DFT results

| crystal | symmetry | case | functional | remark | result | observed |
|---|---|---|---|---|---|---|
| Ca2IrBiO6 | R-3, rhombohedral | - | r²SCAN | - | electronic DOS in a window of about ±0.2 eV centered on the Fermi energy 0.572 states/eV per atom; Hill-averaged shear modulus GH 51.01 GPa; Young's modulus (Voigt–Reuss–Hill average) 134.3 GPa; Poisson's ratio (Hill) 0.317; longitudinal sound velocity vl (polycrystalline) 5.157 km s⁻¹; shear sound speed (polycrystalline) 2.672 km s⁻¹ | - |
| PbHfO3 | R-3 | - | evGW0@r2SCAN | - | calculated VBM–CBM gap 4.30 eV | PbHfO3 (perovskite, Pbam): band gap 3.4 eV (optical measurement) |
| La2Ir3PdSi4 | P-4m2 | - | vdW-DF3-opt2 | - | volume 17.8 A^3/atom | - |
| ordered KTe0.75Se0.25 | Pm, monoclinic | - | GGA-PBEsol | - | E_f -0.82 eV per atom | - |
| LaBiIn2O6 | P-6m2, hexagonal | - | SevenNet-l3i5 (machine-learned potential) | - | Hill-averaged shear modulus GH 46.23 GPa; Young's modulus (Voigt–Reuss–Hill average) 123.5 GPa; C11 190.0 GPa; C12 106.1 GPa; C13 96.81 GPa; C33 159.4 GPa | - |
| PtAuPb2 | P-3m1, trigonal | - | PET-OMAD-S (machine-learned potential) | - | E_f -0.11 eV per atom | - |
| Hf2MnAu9 | P4/mmm, tetragonal | same cell size and shape as Nb2MnAu9 | PET-OMat-S (machine-learned potential) | - | Hill-averaged shear modulus GH 17.36 GPa; Young's modulus (Voigt–Reuss–Hill average) 50.05 GPa; C11 165.5 GPa; C12 141.5 GPa; C13 127.6 GPa; C33 165.9 GPa | - |
| tin monoxide (SnO) | Pca21, orthorhombic | uniaxial strain ε = -1.5% along [100] | LAK | - | absorption edge at α = 10 μm⁻¹ 2.996 eV; R at 589 nm 22.13 %; refractive index n (λ = 589 nm) 2.776; optical constant k at λ = 589 nm 0.000; refractive index n (λ = 193 nm) 1.500; optical constant k at λ = 193 nm 1.235 | unstrained SnO (P4/nmm): refractive index 2.78 (at 589 nm) |
| TaCu3Al2 | P63/mmc, hexagonal | - | SOGGA11 | - | electronic DOS in a window of about ±0.4 eV centered on the Fermi energy 0.378 states/eV per atom | - |
| Mn2CoGa | P4/mmm, tetragonal | - | RPA@PBEsol | doubtful: it includes the strain energy of another functional's geometry | E_f -0.15 eV per atom | - |
| Sc5Sb4S | Immm | - | r²SCAN | - | volume 24.0 A^3/atom | - |
| zinc-blende Si0.5Ge0.5 | F-43m, cubic | uniaxial strain ε = -2.4% along [001] | MACE-MPA-0 (machine-learned potential) | - | elastic strain energy 3.031 meV per atom; uniaxial stress σ (positive in tension) -1.812 GPa | - |